formula; symmetry; case; theory; remark; result; experimental value
Al7PAs2Sb4; R3m; -; GW (G0W0@PBEsol); -; calculated band gap 1.12 eV; -
Cs₂TaI₆; P3̄m1, no. 164; -; r²SCAN; -; "density 5.071 g/cm³; mean distance to the nearest neighbour 3.075 Å; lattice constant a 8.150 Å; lattice constant c 6.877 Å; mean distance from the I site to its first shell of neighbours 2.794 Å"; -
Rh₄NiSi₂; R3̄m, no. 166; -; MACE-MPA-0 (machine-learned potential); -; bulk modulus 221 GPa; -
MgCd3Te4; P-43m; -; GGA-PBEsol; -; "density 5.314 g/cm³; mean distance to the nearest neighbour 2.798 Å; lattice constant a 6.483 Å; mean distance from the Cd site to its 4 nearest neighbours 2.814 Å"; -
CoNi₃S₄; P4̄3m, no. 215; -; GGA-PBEsol; -; formation energy -0.42 eV per atom; -
PbCO3; Pmmn; -; RS-DDH; -; calculated band gap 5.39 eV; PbCO3 (Pnma): band gap 4.4 eV
La₂GaTe; Cmcm, no. 63; -; r²SCAN+D4; doubtful: it includes the strain energy of another functional's geometry; formation energy -1.26 eV per atom; -
CaZrSi₂O₇; C2, no. 5; -; HLE16; doubtful; mean electron effective mass 5.21 electron masses; -
Ca₂SnPbAsP; P4mm, no. 99; -; LDA; -; density of states within about 0.2 eV of the Fermi level 0.241 states/eV per atom; -
Pd₅SnPb; P4/mmm, no. 123; on the lattice of Pd5SnGe; GGA-PBEsol; -; density of states within about 0.2 eV of the Fermi level 0.182 states/eV per atom; -
SrTa₄O₁₁; P6₃22, no. 182; at 12 GPa; r²SCAN; -; volume 12.4 Å³ per atom; SrTa4O11 (P6322) at ambient pressure: volume 13.05 Å³/atom (295 K, diffraction)
ZrCo₂Sb₂; P3̄m1, no. 164; -; r²SCAN; -; volume 18.2 Å³ per atom; -
C₄H₁₁NO₂S; Pmn2₁, no. 31; +2.25% shear strain between [100] and [001]; HSE06+D3; -; mean electron effective mass 1.02 electron masses; -
HfTi4S10; P-3m1; -; HSE06+D3(BJ); -; calculated smallest direct gap 1.288 eV; -
NbS₂ (niobium disulphide); P6₃/mmc, no. 194; -3% uniaxial strain along [11-20]; LAK; -; density of states within about 0.4 eV of the Fermi level 0.556 states/eV per atom; -
Sn₄C₂TeSe; P6̄m2, no. 187; at 9 GPa; PBEsol+D3(BJ); doubtful: it relaxed to a cell whose proportions differ from the given one's by over 8%; density of states within about 0.2 eV of the Fermi level 0.275 states/eV per atom; -
Ta3Ru3Ga2; R3m; -; LDA; doubtful: it includes the strain energy of another functional's geometry; formation energy -0.29 eV per atom; -
TiCo₅; F4̄3m, no. 216; -; PET-OMat-S (machine-learned potential); -; formation energy -0.10 eV per atom; -
Si₂GeC₃; Cm, no. 8; +1.6% biaxial strain in the (100) plane; r²SCAN; doubtful; energy relative to the unstrained cell 9.530 meV/atom; -
Ta2Ti3Si4; P21/c; on the lattice of Zr2Ti3Si4; HSE; -; calculated band gap 0.00 eV; -
Ru₂RhCo₄Ni; P4/mmm, no. 123; -; GGA-PBEsol; -; "density of states within about 0.2 eV of the Fermi level 1.522 states/eV per atom; spin polarisation near the Fermi level -12.24 %; largest spin moment on one atom 0.716 μB; orbital moment of the most magnetic element 0.033 μB; shear modulus (Hill average) 146.7 GPa; Young's modulus (Hill average) 369.5 GPa"; -
Hg₂Cd₂S₃Se; P4/mmm, no. 123; on the lattice of Pb2Cd2S3Se; HSE; -; calculated band gap 0.00 eV; -
AgAuZnSiTe₄; I4̄, no. 82; -; r²SCAN; -; "shear modulus (Hill average) 17.68 GPa; Young's modulus (Hill average) 47.53 GPa; elastic constant C11 64.59 GPa; elastic constant C12 41.71 GPa; elastic constant C13 44.00 GPa"; -
LaYScAlO₆; R3, no. 146; -1.5% uniaxial strain along [11-20]; LDA; -; volume 11.9 Å³ per atom; -